compound & space group & system & method & atomic volume [Å³ per atom] & expt. \\
\hline
ordered ZnS₀.₇₅Se₀.₂₅ & P3m1 & - & PBEsol & 20 & - \\
nickel disilicide & I4/mcm & +1.6% (001) biaxial strain & MACE-MPA-0 (machine-learned potential) & 13 & unstrained NiSi2 (Fm-3m): volume 13.17 Å³/atom (diffraction) \\